ZnN$_{6}$ [P2$_{1}$/c, #14], +0.75% uniaxial strain along [010]; rVV10; volume: 13.9 Å³ per atom
ZrPtPd2 [P4/mmm]; hybrid DFT (HSE06); volume: 16.0 Å³ per atom
SnC2N2O2 [P-1]; rVV10; volume: 14.9 Å³ per atom
TlCdBiCl$_{6}$ [P312, #149]; DFT (PBEsol); volume: 31.4 Å³ per atom
TiAuAl [F-43m, #216]; OFR2; volume: 18.3 Å³ per atom
La2CuGe [Fm-3m]; DFT (PBEsol); volume: 24.3 Å³ per atom
InGa$_{3}$P$_{2}$Bi$_{2}$ [Pm, #6]; hybrid DFT (HSE06); volume: 26.9 Å³ per atom
InAl5P4Sb2 [P3m1]; DFT (LDA); volume: 23.2 Å³ per atom
cubic monocalcium silicate perovskite [Pm-3m, #221], +2% uniaxial strain along [001]; DFT (PBEsol); volume: 9.2 Å³ per atom [measured: unstrained CaSiO3 (P-1): volume 12.18 Å³/atom (diffraction)]
Sn$_{2}$Ge$_{3}$SeTe$_{4}$ [R3m, #160], -1.6% biaxial strain in the (11-20) plane; rVV10; volume: 29.5 Å³ per atom
SiCl3 [R-3], at 4 GPa; HSE06+D3; volume: 23.7 Å³ per atom
lanthanum orthoniobate [C2/m, #12]; MACE-MPA-0 (machine-learned potential); volume: 17.2 Å³ per atom [measured: LaNbO4 (C2/c): volume 13.95 Å³/atom (diffraction)]